{"compound": "VMgO3", "space_group": "No. 12", "experiment": "VMgO3 (Cmmm): volume 13.88 Å³/atom (diffraction)", "method": "the learned potential PET-OMATPES, at its own relaxed structure and not DFT's", "equilibrium volume predicted by a machine-learned interatomic potential [Å3/atom]": 12.89, "E_f (MLIP energies, MLIP-relaxed geometries) [eV atom⁻¹]": -2.730, "formation energy with respect to competing phases, with relaxations and energies from the same ML interatomic potential [meV per atom]": 42}